First-principles data

At the r2SCAN level, cubic SnKI3 (at 4 GPa) shows a length of lattice vector a of 5.881 Å, a crystal density of 4.396 g/cm3, a ⟨dNN⟩ of 3.184 Å, a shortest I–X distance (X in the first shell) of 2.941 Å, a d_max from I to its first coordination shell of 2.941 Å and a volumetric change of -15.35 %.

At the PBEsol level, SnGeSi [No. 12] shows a length of lattice vector a of 13.71 Å, a unit cell dimension b of 4.134 Å, a unit-cell edge length c of 5.898 Å, a crystal density of 4.809 g/cm3, a ⟨dNN⟩ of 2.466 Å and a lattice angle β of the conventional cell of 115.0 °.

According to PBEsol, Al4CuRh [No. 97] (-1% uniaxial strain along [001]) (remark: doubtful: the run may have ended in a false, metastable or unconverged electronic or spin state) has a length of lattice vector a of 6.014 Å, a crystal density of 5.099 g/cm3, a ⟨dNN⟩ of 2.536 Å, a shortest Al–X distance (X in the first shell) of 2.569 Å, a d_max from Al to its first coordination shell of 3.185 Å and an average lateral strain of 0.264 %.

According to r2SCAN, InSc2YN4 [No. 119] has a length of lattice vector a of 4.655 Å, a unit-cell edge length c of 9.276 Å, a crystal density of 5.776 g/cm3, a ⟨dNN⟩ of 2.252 Å, a shortest Y–X distance (X in the first shell) of 2.330 Å and a d_max from Y to its first coordination shell of 2.402 Å.

According to PBEsol, Ti2HfCN2 [Immm] (-2.4% biaxial strain in the (100) plane) has a length of lattice vector a of 3.109 Å, a unit cell dimension b of 4.285 Å, a unit-cell edge length c of 8.950 Å, a crystal density of 8.752 g/cm3, a ⟨dNN⟩ of 2.141 Å and a shortest N–X distance (X in the first shell) of 2.143 Å.

In experiments on LiC (Immm), a = 3.652, b = 4.831, c = 5.434 Å (diffraction, on the paper's own axes) and the density is 1.3 g/cm³ (orthorhombic). At the r2SCAN level, LiC [No. 71] shows a length of lattice vector a of 3.610 Å, a unit cell dimension b of 4.822 Å, a unit-cell edge length c of 5.358 Å, a crystal density of 1.349 g/cm3 and a ⟨dNN⟩ of 1.723 Å.

According to PBEsol, FeMoB2 [No. 26] (+1% biaxial strain in the (100) plane) has a length of lattice vector a of 2.953 Å, a unit cell dimension b of 4.370 Å, a unit-cell edge length c of 5.726 Å, a crystal density of 7.795 g/cm3, a ⟨dNN⟩ of 1.990 Å and a shortest Mo–X distance (X in the first shell) of 2.261 Å.

According to PBEsol, Ba2RuNbO6 [P4/mmm] (-1.5% biaxial strain in the (110) plane) has a length of lattice vector a of 4.043 Å, a unit-cell edge length c of 7.890 Å, a crystal density of 7.274 g/cm3, a ⟨dNN⟩ of 2.139 Å, a shortest O–X distance (X in the first shell) of 1.938 Å and a d_max from O to its first coordination shell of 2.021 Å.

At the PBE level, ordered Si0.125Ge0.875 [No. 25] shows a length of lattice vector a of 4.039 Å, a unit cell dimension b of 13.31 Å, a unit-cell edge length c of 6.988 Å, a crystal density of 4.744 g/cm3, a ⟨dNN⟩ of 2.463 Å and a shortest Si–X distance (X in the first shell) of 2.400 Å.

According to rev-vdW-DF2, Sr2Pb2O3S [Fmm2] (+0.8% biaxial strain in the (001) plane) has a length of lattice vector a of 7.749 Å, a unit cell dimension b of 10.59 Å, a unit-cell edge length c of 8.294 Å, a crystal density of 6.538 g/cm3, a ⟨dNN⟩ of 2.473 Å and a shortest S–X distance (X in the first shell) of 2.823 Å.

In experiments on SiO2 (C2221), a = 5.034, b = 8.755, c = 8.212 Å (diffraction, on the paper's own axes) and the density is 2.26 g/cm³ (α-tridymite). According to PBEsol, orthorhombic tridymite (SiO2) [No. 20] has a length of lattice vector a of 5.004 Å, a unit cell dimension b of 8.869 Å, a unit-cell edge length c of 8.328 Å, a crystal density of 2.160 g/cm3, a ⟨dNN⟩ of 1.615 Å and a shortest Si–X distance (X in the first shell) of 1.610 Å.

At the r2SCAN level, ordered GeSe0.5Te0.5 [No. 123] shows a length of lattice vector a of 4.107 Å, a unit-cell edge length c of 5.807 Å, a crystal density of 5.964 g/cm3 and a ⟨dNN⟩ of 2.904 Å.

At the PBE level, Al4NiRhIr2 [No. 99] shows a length of lattice vector a of 2.985 Å, a unit-cell edge length c of 11.93 Å, a crystal density of 10.21 g/cm3, a ⟨dNN⟩ of 2.570 Å, a shortest Ir–X distance (X in the first shell) of 2.606 Å and a d_max from Ir to its first coordination shell of 3.067 Å.

According to PBEsol, Sc2YN3 [No. 164] has a length of lattice vector a of 3.256 Å, a unit-cell edge length c of 7.974 Å, a crystal density of 5.008 g/cm3, a ⟨dNN⟩ of 2.287 Å, a shortest Y–X distance (X in the first shell) of 2.366 Å and a d_max from Y to its first coordination shell of 2.366 Å.

According to r2SCAN, an ultrathin sheet of MoTeSe has a length of lattice vector a of 3.435 Å, a unit cell dimension b of 5.931 Å, a ⟨dNN⟩ of 2.596 Å and a vertical distance between the top and bottom atoms of 3.741 Å.

At the PBEsol level, PdCoSi2 [No. 4] (+3% biaxial strain in the (100) plane) shows a length of lattice vector a of 4.442 Å, a unit cell dimension b of 4.750 Å, a unit-cell edge length c of 4.742 Å, a crystal density of 7.354 g/cm3, a ⟨dNN⟩ of 2.373 Å and a shortest Si–X distance (X in the first shell) of 2.340 Å.

At the PBEsol level, Co9Ta2Ti [No. 123] (at 10 GPa) shows a length of lattice vector a of 3.528 Å, a unit-cell edge length c of 10.56 Å, a crystal density of 11.88 g/cm3, a ⟨dNN⟩ of 2.477 Å, a shortest Ta–X distance (X in the first shell) of 2.495 Å and a d_max from Ta to its first coordination shell of 2.515 Å.

At the PBE level, Zn3Be3S4Se2 [No. 8] (-0.5% uniaxial strain along [001]) shows a length of lattice vector a of 6.444 Å, a unit cell dimension b of 11.19 Å, a unit-cell edge length c of 6.421 Å, a crystal density of 3.869 g/cm3, a ⟨dNN⟩ of 2.187 Å and a shortest S–X distance (X in the first shell) of 2.087 Å.

Experiment gives CdSiAs2 (chalcopyrite, I-42d) a density of 5.12 g/cm³ (X-ray density, X-ray diffraction). According to LDA, CdSiAs2 [No. 156] has a length of lattice vector a of 4.014 Å, a unit-cell edge length c of 6.789 Å, a crystal density of 5.090 g/cm3, a ⟨dNN⟩ of 2.392 Å, a shortest Cd–X distance (X in the first shell) of 2.519 Å and a d_max from Cd to its first coordination shell of 2.612 Å.

According to PBEsol, InCs2SbBr6 [No. 225] (-1% biaxial strain in the (111) plane) has a length of lattice vector a of 11.48 Å, a crystal density of 4.308 g/cm3, a ⟨dNN⟩ of 3.056 Å, a shortest In–X distance (X in the first shell) of 2.948 Å, a d_max from In to its first coordination shell of 2.948 Å and a strain component in the direction normal to (111) of 1.439 %.

According to PBEsol, Sn3CuAu2 [No. 12] (+2% uniaxial strain along [010]) has a length of lattice vector a of 21.86 Å, a unit cell dimension b of 4.348 Å, a unit-cell edge length c of 5.353 Å, a crystal density of 10.62 g/cm3, a ⟨dNN⟩ of 2.703 Å and a shortest Cu–X distance (X in the first shell) of 2.672 Å.

According to PBEsol, Nb2HfN3 [No. 139] (-1% uniaxial strain along [001]) has a length of lattice vector a of 3.126 Å, a unit-cell edge length c of 13.21 Å, a crystal density of 10.46 g/cm3, a ⟨dNN⟩ of 2.160 Å, a shortest N–X distance (X in the first shell) of 2.150 Å and a d_max from N to its first coordination shell of 2.304 Å.

As measured, unstrained Nb4N3 (tetragonal ordered, I4/mmm) has a = 4.382, c = 8.632 Å. As measured, unstrained NbN0.75 (alloy, tetragonal, I4/mmm) has a density of 8.32 g/cm³ (300 K, 42.9 at.% N). According to PBEsol, gamma-Nb4N3 (+3% biaxial strain in the (001) plane) has a length of lattice vector a of 4.483 Å, a unit-cell edge length c of 8.460 Å, a crystal density of 8.081 g/cm3, a ⟨dNN⟩ of 2.130 Å, a shortest Nb–X distance (X in the first shell) of 2.115 Å and a d_max from Nb to its first coordination shell of 2.242 Å.

At the PBE level, V2MgO6 [No. 12] shows a length of lattice vector a of 10.11 Å, a unit cell dimension b of 3.470 Å, a unit-cell edge length c of 7.093 Å, a crystal density of 2.983 g/cm3, a ⟨dNN⟩ of 1.749 Å and a lattice angle β of the conventional cell of 96.32 °.